{"compound": "monoclinic Ga2GeSnY3", "space_group": "Cm", "method": "HSE06 hybrid DFT", "density of states within about 0.2 eV of the Fermi energy [states/eV per atom]": 0.418}
{"compound": "orthorhombic B4Fe2Ti", "space_group": "Immm", "method": "DFT (PBEsol)", "V/N [Å³ per atom]": 8.1}
{"compound": "HgGaBr4", "space_group": "P-1", "system": "+1.5% biaxial strain in the (001) plane", "method": "HSE06+D3", "V/N [Å³ per atom]": 34.6}
{"compound": "orthorhombic HfO6Si2", "space_group": "C222", "system": "under 5 GPa pressure", "method": "DFT (PBEsol)", "theoretical energy gap [eV]": 5.01}
{"compound": "rhombohedral Ag9Al5In", "space_group": "R3", "method": "HSE06 hybrid DFT", "theoretical energy gap [eV]": 0.00}
{"compound": "alpha-molybdenum diboride", "system": "under uniaxial strain of +0.5% in the [1-100] direction", "method": "r2SCAN meta-GGA", "density of states within about 0.2 eV of the Fermi energy [states/eV per atom]": 0.476, "mean Fermi velocity ⟨vF⟩ [10⁵ m/s]": 6.692, "strain energy per atom [meV per atom]": 0.307, "axial stress under uniaxial loading (tensile positive) [GPa]": 2.372}
{"compound": "monoclinic Co2CrMn5Mo4", "space_group": "C2/m", "method": "r2SCAN meta-GGA", "calculated density [g/cm3]": 9.474, "mean nearest-neighbour (NN) spacing [Å]": 2.443, "unit cell dimension a [Å]": 7.973, "cell length b [Å]": 4.620, "cell parameter along the c axis [Å]": 8.335, "conventional unit cell angle β [degrees]": 108.9}
{"compound": "C16H8N2", "space_group": "P-1", "method": "HSE06+D3(BJ)", "remark": "doubtful: the cell isn't fully relaxed", "theoretical direct band gap [eV]": 2.228, "harmonic average of the effective mass of holes over crystal directions [m0]": 3.091}
{"compound": "Mo6Al7", "space_group": "R-3m", "system": "-2% uniaxial strain along [0001]", "method": "EAM (force field)", "remark": "doubtful: it relaxed to a cell whose proportions differ from the given one's by over 8%", "V/N [Å³ per atom]": 16.1}
{"compound": "trigonal Au2P4Pb3Zn2", "space_group": "P-3m1", "system": "[11-20]–[0001] shear strain: +2.4%", "method": "r2SCAN meta-GGA", "reflectance R at λ = 589 nm [%]": 52.80, "index of refraction at 589 nm": 4.382, "optical extinction coefficient at a wavelength of 589 nm": 2.859, "index of refraction at 193 nm": 1.093, "optical extinction coefficient at a wavelength of 193 nm": 2.061}
{"compound": "hexagonal B3Ir2", "space_group": "P63/mmc", "method": "DFT-LDA", "density of states within about 0.2 eV of the Fermi energy [states/eV per atom]": 0.231}
{"compound": "orthorhombic C6H4IN3", "space_group": "Fdd2", "method": "rVV10", "heat of formation [eV atom⁻¹]": 0.06}
{"compound": "PbHgSSe", "space_group": "Cm", "method": "r2SCAN meta-GGA", "theoretical energy gap [eV]": 0.26}
{"compound": "cubic AgAlMoPt", "space_group": "F-43m", "method": "HSE06 hybrid DFT", "magnetic moment [μB/atom]": 0.47}
{"compound": "VW3", "space_group": "Immm", "method": "DFT-LDA", "theoretical energy gap [eV]": 0.00}
{"compound": "monoclinic PS2Sc3", "space_group": "C2/c", "method": "DFT (PBEsol)", "density of states within about 0.4 eV of the Fermi energy [states/eV per atom]": 0.407}
{"compound": "TaW7", "space_group": "P4/mmm", "method": "DFT (PBEsol)", "density of states within about 0.2 eV of the Fermi energy [states/eV per atom]": 0.356}
{"compound": "rhombohedral OScSi", "space_group": "R-3m", "method": "HSE06 hybrid DFT", "lowest q = 0 optical phonon frequency ν_opt (minus sign if imaginary) [cm⁻¹]": 154.2}
{"compound": "monoclinic H6NO2P", "space_group": "C2/m", "method": "rev-vdW-DF2", "remark": "doubtful", "V/N [Å³ per atom]": 8.6, "measured": "H6NO2P (Cmme): volume 8.51 Å³/atom (diffraction)"}
{"compound": "tetragonal BaBrI2K", "space_group": "P4/mmm", "system": "under 1.5 GPa pressure", "method": "r2SCAN meta-GGA", "enthalpy relative to the Pmmm phase [meV per atom]": 42.00}
{"compound": "orthorhombic Al5CoNi2", "space_group": "Imm2", "method": "r2SCAN meta-GGA", "V/N [Å³ per atom]": 12.6}
{"compound": "monoclinic Li2Na2O2S2Ti", "space_group": "C2/m", "system": "under 4 GPa pressure", "method": "r2SCAN meta-GGA", "unit cell dimension a [Å]": 11.46, "cell length b [Å]": 3.219, "cell parameter along the c axis [Å]": 7.798, "calculated density [g/cm3]": 2.903, "mean nearest-neighbour (NN) spacing [Å]": 2.082, "shortest O–X distance (X in the first shell) [Å]": 1.833}
{"compound": "cubic PtV", "space_group": "Pm-3m", "method": "DFT (PBEsol)", "magnetic moment [μB/atom]": 0.93}
{"compound": "tetragonal As2SiSn", "space_group": "I-42d", "method": "LAK", "remark": "doubtful: it includes the strain energy of another functional's geometry", "heat of formation [eV atom⁻¹]": 0.21}